{"compound": "La3SbBiAs", "space_group": "C2/c, no. 15", "system": "external pressure of 0.5 GPa", "method": "HSE06 hybrid DFT", "calculated energy gap [eV]": 0.00}
{"compound": "Si2N2O", "space_group": "Cmc21", "system": "-1.6% biaxial strain in the (100) plane", "method": "G0W0+BSE", "n_BSE(589 nm)": 1.856, "experimental value": "unstrained Si2N2O (sinoite, Cmc21): refractive index 1.855 (at 589 nm, greatest principal value)"}
{"compound": "calcium aluminum tin hydride CaAlSnH", "space_group": "P3m1, no. 156", "method": "RPA@r2SCAN", "E_form [eV/atom]": -0.41}
{"compound": "Ag3InGa2Te6", "space_group": "C2", "method": "optB88-vdW", "E_form [eV/atom]": -0.30}
{"compound": "In-Pb compound InPb", "space_group": "Fddd, no. 70", "method": "DFT (PBEsol)", "crystallographic density D_x [g/cm3]": 9.541, "mean nearest-neighbour (NN) spacing [Å]": 3.385, "average bond length from Pb to its 12 closest atoms [Å]": 3.411}
{"compound": "ordered Sc0.875Ga0.125N", "space_group": "Cmmm, no. 65", "method": "r2SCAN meta-GGA", "crystallographic density D_x [g/cm3]": 4.616, "mean nearest-neighbour (NN) spacing [Å]": 2.228, "cell parameter a [Å]": 6.319, "length of lattice vector b [Å]": 8.941, "c lattice constant [Å]": 6.322, "average Ga-site bond length (6 nearest neighbors) [Å]": 2.223}
{"compound": "CsCuClBr", "space_group": "Cmcm, no. 63", "method": "DFT (PBEsol)", "total (electronic + ionic) dielectric constant": 7.0}
{"compound": "MgV2Se4", "space_group": "C2/m", "method": "DFT (PBEsol)", "remark": "without LO-TO splitting", "maximum zone-center phonon frequency (no LO-TO splitting) [cm^-1]": 363}
{"compound": "sulfur(IV) oxide (SO2)", "space_group": "P212121, no. 19", "method": "vdW-DF-C09", "remark": "without LO-TO splitting", "maximum zone-center phonon frequency (no LO-TO splitting) [cm^-1]": 1202, "experimental value": "SO2 (Aea2): highest zone-centre phonon 1322 cm⁻¹ (infrared absorption)"}
{"compound": "CCl2F2", "space_group": "Fdd2", "method": "DFT-LDA", "calculated energy gap [eV]": 5.43}
{"compound": "Ti2Sn2Te3SSe4", "space_group": "P1, no. 1", "system": "shear strain of +3.6% between the [010] and [001] directions", "method": "HSE06 hybrid DFT", "remark": "without LO-TO splitting", "maximum zone-center phonon frequency (no LO-TO splitting) [cm^-1]": 412}
{"compound": "β-SrCN2", "space_group": "R-3m", "system": "at 8 GPa", "method": "DFT (PBEsol)", "calculated minimum direct energy gap [eV]": 4.049}